DFT results

Crystal	Symmetry	System	Theory	Remark	Result	lab value
ordered AlP0.5As0.5	R-3m	-	MACE-MPA-0 (machine-learned potential)	-	Voigt–Reuss–Hill shear modulus 43.21 GPa; polycrystalline Young's modulus (Hill) 112.3 GPa; elastic modulus C11 150.0 GPa; elastic modulus C12 64.30 GPa; elastic modulus C13 68.00 GPa; elastic modulus C33 140.3 GPa	-
Fe2Pt3Ni3	Pmm2	-	PET-OMat-S (machine-learned potential)	-	Voigt–Reuss–Hill shear modulus 85.12 GPa; polycrystalline Young's modulus (Hill) 213.4 GPa; VRH Poisson's ratio 0.254; speed of sound (longitudinal, polycrystalline) 4.317 km/s; isotropic aggregate VS 2.481 km/s; elastic Debye temperature θD 347.9 K	-
wurtzite ZnS	P63mc	-	PBE	-	Voigt–Reuss–Hill shear modulus 32.41 GPa; polycrystalline Young's modulus (Hill) 84.05 GPa; elastic modulus C11 114.7 GPa; elastic modulus C12 51.10 GPa; elastic modulus C13 38.64 GPa	shear modulus = 33.3 GPa (single crystal), Young's modulus = 87.3 GPa (single crystal), C11 = 131.2 GPa, C12 = 59 GPa (single crystal, ultrasonic), C13 = 50.9 GPa
CaSnO2	P4mm	-	PET-OMat-S (machine-learned potential)	-	Voigt–Reuss–Hill shear modulus 11.48 GPa; polycrystalline Young's modulus (Hill) 29.80 GPa; elastic modulus C11 66.47 GPa; elastic modulus C12 43.17 GPa; elastic modulus C13 6.45 GPa; elastic modulus C33 23.91 GPa	-
CuAu-ordered InGaSb2	P-4m2	-	PET-OMat-S (machine-learned potential)	-	Voigt–Reuss–Hill shear modulus 21.04 GPa; polycrystalline Young's modulus (Hill) 53.44 GPa; elastic modulus C11 70.69 GPa; elastic modulus C12 16.64 GPa; elastic modulus C13 29.49 GPa; elastic modulus C33 56.28 GPa	-
FeCoNi2	Cm	-	MEAM (force field)	-	Voigt–Reuss–Hill shear modulus 78.84 GPa; polycrystalline Young's modulus (Hill) 208.5 GPa; VRH Poisson's ratio 0.322; speed of sound (longitudinal, polycrystalline) 5.928 km/s; isotropic aggregate VS 3.036 km/s; elastic Debye temperature θD 451.6 K	-
CuAl3	Pm-3m	-	EAM (force field)	-	Voigt–Reuss–Hill shear modulus 39.93 GPa; polycrystalline Young's modulus (Hill) 106.2 GPa; elastic modulus C11 142.4 GPa; elastic modulus C12 84.47 GPa; elastic modulus C44 49.51 GPa; VRH Poisson's ratio 0.330	-
ordered In0.5Ga0.5P0.5Sb0.5	Pmm2	constrained to the InGaAsSb lattice	PBEsol	-	Voigt–Reuss–Hill shear modulus 28.96 GPa; polycrystalline Young's modulus (Hill) 71.15 GPa; VRH Poisson's ratio 0.229; speed of sound (longitudinal, polycrystalline) 4.086 km/s; isotropic aggregate VS 2.424 km/s; elastic Debye temperature θD 261.9 K	-
wurtzite InAs	-	-	PBE+D3(BJ)	doubtful	Voigt–Reuss–Hill shear modulus 23.18 GPa; polycrystalline Young's modulus (Hill) 60.81 GPa; elastic modulus C11 86.41 GPa; elastic modulus C12 43.76 GPa; elastic modulus C13 29.40 GPa; elastic modulus C33 105.8 GPa	InAs (F-43m): shear modulus = 28 GPa, Young's modulus = 74 GPa
ordered Cd0.25Zn0.75S0.75Se0.25	P3m1	-	Stillinger-Weber (force field)	-	Voigt–Reuss–Hill shear modulus 36.01 GPa; polycrystalline Young's modulus (Hill) 93.80 GPa; elastic modulus C11 126.8 GPa; elastic modulus C12 54.24 GPa; elastic modulus C13 52.79 GPa; elastic modulus C33 139.8 GPa	-
AlBP2	R3m	-	PET-OMat-S (machine-learned potential)	-	Voigt–Reuss–Hill shear modulus 68.96 GPa; polycrystalline Young's modulus (Hill) 169.5 GPa; elastic modulus C11 181.3 GPa; elastic modulus C12 44.13 GPa; elastic modulus C13 59.21 GPa; elastic modulus C33 272.5 GPa	-
Fe2CoPt5	P4/mmm	-	EAM (force field)	-	Voigt–Reuss–Hill shear modulus 70.69 GPa; polycrystalline Young's modulus (Hill) 193.8 GPa; elastic modulus C11 363.0 GPa; elastic modulus C12 171.9 GPa; elastic modulus C13 220.6 GPa; elastic modulus C33 299.4 GPa	-
NbWCr2N2	P4mm	-	PET-OMat-S (machine-learned potential)	-	Voigt–Reuss–Hill shear modulus 136.2 GPa; polycrystalline Young's modulus (Hill) 355.1 GPa; elastic modulus C11 482.7 GPa; elastic modulus C12 342.9 GPa; elastic modulus C13 146.0 GPa; elastic modulus C33 504.4 GPa	-
ordered MgS0.5Te0.5	R3m	-	r2SCAN	-	Voigt–Reuss–Hill shear modulus 17.01 GPa; polycrystalline Young's modulus (Hill) 45.47 GPa; elastic modulus C11 74.34 GPa; elastic modulus C12 33.19 GPa; elastic modulus C13 29.73 GPa	-
TaSiC2	R3m	-	MACE-MPA-0 (machine-learned potential)	-	Voigt–Reuss–Hill shear modulus 54.61 GPa; polycrystalline Young's modulus (Hill) 147.7 GPa; elastic modulus C11 265.7 GPa; elastic modulus C12 130.7 GPa; elastic modulus C13 120.9 GPa; elastic modulus C33 225.1 GPa	-
β-Si3N4	P63/m	starting from the P63/m structure	PET-OMAD-S (machine-learned potential)	-	Voigt–Reuss–Hill shear modulus 107.6 GPa; polycrystalline Young's modulus (Hill) 280.2 GPa; elastic modulus C11 394.9 GPa; elastic modulus C12 186.8 GPa; elastic modulus C13 116.7 GPa; elastic modulus C33 496.5 GPa	shear modulus = 120 GPa (β, ceramic, sintered with 2 wt% Al2O3 and 6 wt% Y2O3, over 99.5% dense), Young's modulus = 320 GPa (ceramic, 298 K, hot-pressed, density 3.12 g/cm3), C11 = 438 GPa (β, gas-pressure sintered polycrystal, single-crystal constants derived from X-ray elastic constants via Kröner model, X-ray diffraction), C12 = 195 GPa (β, single crystal), C13 = 120 GPa (β, whiskers), C33 = 574 GPa (β, single crystal)
AgTiCo6C2	P4/mmm	-	MACE-MPA-0 (machine-learned potential)	-	Voigt–Reuss–Hill shear modulus 89.20 GPa; polycrystalline Young's modulus (Hill) 232.9 GPa; elastic modulus C11 363.1 GPa; elastic modulus C12 112.8 GPa; elastic modulus C13 118.4 GPa; elastic modulus C33 370.2 GPa	-
L12 Ni3Ge	-	-	CHGNet 0.3.0 (machine-learned potential)	-	Voigt–Reuss–Hill shear modulus 33.57 GPa; polycrystalline Young's modulus (Hill) 94.92 GPa; elastic modulus C11 210.4 GPa; elastic modulus C12 169.8 GPa; elastic modulus C44 46.98 GPa; VRH Poisson's ratio 0.414	C11 = 263 GPa (L12), C12 = 143 GPa (single crystal), C44 = 103 GPa (single crystal)
In4AlBP6	P3m1	-	PET-OMAD-S (machine-learned potential)	-	Voigt–Reuss–Hill shear modulus 28.53 GPa; polycrystalline Young's modulus (Hill) 75.70 GPa; elastic modulus C11 101.1 GPa; elastic modulus C12 57.92 GPa; elastic modulus C13 46.20 GPa; elastic modulus C33 159.8 GPa	-
ordered Mg0.25Zn0.75Se	Pm-3m	-	PBEsol	-	Voigt–Reuss–Hill shear modulus 38.52 GPa; polycrystalline Young's modulus (Hill) 99.69 GPa; elastic modulus C11 137.2 GPa; elastic modulus C12 52.30 GPa; elastic modulus C44 36.10 GPa; VRH Poisson's ratio 0.294	-
ZrSiO4	Cmmm	-	PBEsol	-	Voigt–Reuss–Hill shear modulus 126.9 GPa; polycrystalline Young's modulus (Hill) 325.2 GPa; VRH Poisson's ratio 0.281; speed of sound (longitudinal, polycrystalline) 9.199 km/s; isotropic aggregate VS 5.075 km/s	ZrSiO4 (phase not stated): shear modulus = 109 GPa (isotropic average), Poisson's ratio = 0.25 (298 K); ZrSiO4 (zircon (metamict)): transverse speed of sound = 4.086 km/s (298 K, metamict, radiation-damaged; Hill average, ultrasonic pulse); ZrSiO4 (zircon, I41/amd): Young's modulus = 195 GPa (298 K); ZrSiO4 (zircon, metamict): longitudinal speed of sound = 8.308 km/s (single crystal, 298 K, metamict (radiation-damaged), Hill average from single-crystal elastic constants, ultrasonic pulse)
Co2InNi	Cmmm	-	MACE-MPA-0 (machine-learned potential)	-	Voigt–Reuss–Hill shear modulus 52.87 GPa; polycrystalline Young's modulus (Hill) 143.0 GPa; VRH Poisson's ratio 0.352; speed of sound (longitudinal, polycrystalline) 5.051 km/s; isotropic aggregate VS 2.414 km/s; elastic Debye temperature θD 340.9 K	-
InGaO3	P63/mmc	-	PBE	-	Voigt–Reuss–Hill shear modulus 72.63 GPa; polycrystalline Young's modulus (Hill) 190.4 GPa; elastic modulus C11 256.4 GPa; elastic modulus C12 133.9 GPa; elastic modulus C13 118.4 GPa	-
chalcopyrite LiInS2	-	-	PET-OMat-S (machine-learned potential)	-	Voigt–Reuss–Hill shear modulus 17.48 GPa; polycrystalline Young's modulus (Hill) 45.29 GPa; elastic modulus C11 49.54 GPa; elastic modulus C12 27.26 GPa; elastic modulus C13 31.30 GPa; elastic modulus C33 54.16 GPa	-